| Crystal | Space group | Case | Functional | Remark | Result | experimental value |
|---|---|---|---|---|---|---|
| AlBP2 | P3m1 | +1% biaxial strain in the (11-20) plane, other dimensions held | HSE06@PBE | - | calculated minimum direct energy gap 2.022 eV | - |
| L12 TiZn3 | Pm-3m | - | PBEsol | - | density of states N(E) averaged over approximately EF ± 0.2 eV 0.767 states/eV per atom; average band velocity magnitude at EF 3.661 10⁵ m/s; arithmetic mean of the Voigt and Reuss shear moduli 49.81 GPa; Young's modulus (Voigt–Reuss–Hill average) 130.6 GPa; C11 143.8 GPa; C12 100.5 GPa | - |
| InAl2BN4 | P-42m | +1% uniaxial strain along [001] | PBEsol on HSE06 bands with spin–orbit coupling | - | orientation-averaged electron mobility at room temperature 797.4 cm²/Vs; μe along the stress axis at room temperature 613.7 cm²/Vs; average μe perpendicular to the stress direction at room temperature 889.2 cm²/Vs; orientation-averaged mobility of holes at room temperature 177.2 cm²/Vs; hole mobility along the stress direction at room temperature 321.9 cm²/Vs; mean transverse hole mobility μh (⊥ loading axis, T = 300 K) 104.9 cm²/Vs | - |
| hexagonal TiB2 | - | - | PBE | - | V/N 8.6 A^3/atom | volume = 8.55 Å³/atom (diffraction) |
| intermetallic TaNbMo2 | Fm-3m | on the lattice of TaWMo2 | PBEsol | - | θD from the mean sound velocity 384.4 K | - |
| bcc Nb | - | - | PBE | - | V/N 18.3 A^3/atom | volume = 18.07 Å³/atom (diffraction) |
| TiMoC (titanium molybdenum carbide) | R3m | - | PBEsol | without LO-TO splitting | maximum zone-center phonon frequency (no LO-TO splitting) 693 cm-1 | - |
| CsLaS2 (cesium lanthanum sulfide) | R-3m | - | PBEsol | - | V/N 31.6 A^3/atom | - |
| intermetallic HfCu2Al | Fm-3m | on the lattice of TiCu2Al | PET-OMAD-S (machine-learned potential) | - | B0 196 GPa | - |
| CsBr2F | P4/mmm | +2% biaxial strain in the (001) plane | AM05 | - | E(ε) − E(0) 2.257 meV atom⁻¹; mean in-plane stress (negative in compression) 0.498 GPa | - |
| intermetallic SrRh2 | Fd-3m | - | LDA | - | V/N 18.0 A^3/atom | - |
| AlBPSb | P3m1 | at 6 GPa | r2SCAN | - | orientationally averaged effective hole mass (harmonic average) 0.290 m0 | - |